{"formula": "rutile NbO2", "xc": "PET-OMat-S (machine-learned potential)", "mean atomic volume [Å³/atom]": 12, "measured": "NbO2 (I41/a): volume 11.69 Å³/atom (diffraction)"}
{"formula": "Ba4Hf3S10", "sg": "I4/mmm", "case": "+3.6% shear strain between [100] and [001]", "xc": "DFT (r2SCAN)", "mean nearest-neighbour (NN) spacing [angstrom]": 2.673, "minimum first-shell coordination distance d_min of Ba [angstrom]": 3.126, "first-shell Ba bond distance (max.) [angstrom]": 3.629}
{"formula": "ZrAu3", "sg": "Pmmn", "case": "+3% biaxial strain in the (010) plane", "xc": "rev-vdW-DF2", "DOS within ~0.2 eV of E_F [states/eV per atom]": 0.545}
{"formula": "SnC", "sg": "P3m1", "xc": "TPSS", "DOS within ~0.2 eV of E_F [states/eV per atom]": 0.218}